HgRhNiIn in F-43m by r2SCAN -> mean atomic volume 16 A^3/atom
C2HgN2S2 in C2/m, 0.5 GPa by PET-OMAD-S+D3(BJ) (machine-learned potential) -> mean atomic volume 18 A^3/atom [experiment: C2HgN2S2 (C2/m) at ambient pressure: volume = 20.12 Å³/atom (diffraction)]